Computed values

* Ba2TiVO6 (space group P4/mmm): r²SCAN mean atomic volume 12 Å³/atom
* VSBr (space group P-3m1): r²SCAN+rVV10 (remark: the magnetic order is undecided) magnetic moment 0.7 μB per atom
* FePd (space group R-3m): r²SCAN mean atomic volume 14 Å³/atom
* Sm3CBi (space group Pm-3m, no. 221): the Hubbard-I limit (on PBEsol, with multiplets scaled to measurement) position of the empty 4f level relative to EF 0.89 eV, lanthanide valence in the Hubbard-I approximation 3
* Cs2NaYBi2 (space group Ibam, no. 72): r²SCAN+rVV10 magnetic moment 0.0 μB per atom
* CdVF4 (space group P21/c, no. 14): r²SCAN formation energy from the elements -2.7 eV per atom
* Li4Mg2P2Te (space group P3m1, no. 156): HSE06 with spin-orbit coupling difference between the direct and fundamental band gaps (HSE06+SOC) 0.75 eV, SOC-induced band gap narrowing (HSE06) 0.12 eV
* Li5Ni8Al5O18 (space group Pm, no. 6): r²SCAN+U mean atomic volume 9 Å³/atom
* AlSbO4 (space group P2/c): PBE mean atomic volume 10 Å³/atom
* ScTi2Se4 (space group C2/m), double counting: fixed, kelvin: 600: PBEsol+DMFT at 600 K with a fixed double counting, paramagnetic paramagnetic DMFT band gap 0.0 eV, effective mass enhancement from dynamical mean-field theory 1.7, γ per formula unit (DMFT) 28.0 mJ/(mol K²), largest dynamically screened local magnetic moment along a single axis in the paramagnetic phase (DMFT) 0.6 μB, largest DMFT instantaneous local moment m_inst along the spin quantisation axis 1.66 μB
* Dy4MgBi5 (space group R-3m, no. 166): r²SCAN (remark: 4f moments left out) magnetic moment 0.0 μB per atom
* LuScNi2Sn (space group Pmmn, no. 59): r²SCAN B0 110 GPa